We ran r²SCAN on Mg2ZnO3 (Cc) and found that its C11 is 219 GPa, its C12 is 99.8 GPa, its C13 is 80.5 GPa, its C22 is 219 GPa, its C23 is 80.0 GPa and its C33 is 240 GPa.

When Ga₂Cu₂TeS₃ (C2) is calculated with r²SCAN, the C46 is -0.3 GPa.

We ran r²SCAN on Cu₂SrSiS₄ (I4̄2m) and found that its C11 is 112 GPa, its C12 is 72.4 GPa, its C13 is 55.6 GPa, its C33 is 58.6 GPa, its C44 is 29.9 GPa and its C66 is 35.7 GPa.

We ran r²SCAN on half-Heusler SnPtZr and found that its C11 is 228 GPa, its C12 is 106 GPa and its C44 is 77.4 GPa.

We ran r²SCAN on TaGaO₄ (I4₁md) and found that its C11 is 456 GPa, its C12 is 51.1 GPa, its C13 is 166 GPa, its C33 is 441 GPa, its C44 is 109 GPa and its C66 is 54.1 GPa.

In the lab, BAs (F-43m) shows a C11 of 285 GPa (zinc blende, single crystal, surface acoustic waves and picosecond ultrasonics), a C12 of 79.5 GPa (cubic, single crystal, 298 K) and a C44 of 173 GPa (single crystal, 295 K, picosecond interferometry). When cubic BAs (F4̄3m) is calculated with r²SCAN, the C11 is 289 GPa, the C12 is 67.1 GPa and the C44 is 157 GPa.

We ran r2SCAN and HSE06 on Sc₂Cu₂O₅ (Pna2₁) and found that its C11 is 276 GPa, its C12 is 85.7 GPa, its C13 is 124 GPa, its C22 is 241 GPa, its C23 is 97.7 GPa and its C33 is 284 GPa.

We ran r2SCAN and HSE06 on Y₅Gd₁₁O₂₄ (C2) and found that its C46 is -0.1 GPa.

We ran r²SCAN on PtBaTeO₆ (P312) and found that its C11 is 201 GPa, its C12 is 109 GPa, its C13 is 60.1 GPa, its C33 is 122 GPa, its C44 is 36.6 GPa and its C15 is -13.9 GPa.

We ran r²SCAN on Zn₄CdSe₅ (P3m1) and found that its C11 is 94.8 GPa, its C12 is 46.1 GPa, its C13 is 37.4 GPa, its C33 is 120 GPa, its C44 is 20.5 GPa and its C14 is 0.0 GPa.

We ran r²SCAN on SnGeO₄ (I4₁md) and found that its C11 is 434 GPa, its C12 is 6.0 GPa, its C13 is 160 GPa, its C33 is 514 GPa, its C44 is 116 GPa and its C66 is 39.0 GPa.

We ran r²SCAN on HgCu₂SiS₄ (Pmn2₁) and found that its C11 is 122 GPa, its C12 is 61.6 GPa, its C13 is 53.7 GPa, its C22 is 115 GPa, its C23 is 49.8 GPa and its C33 is 154 GPa.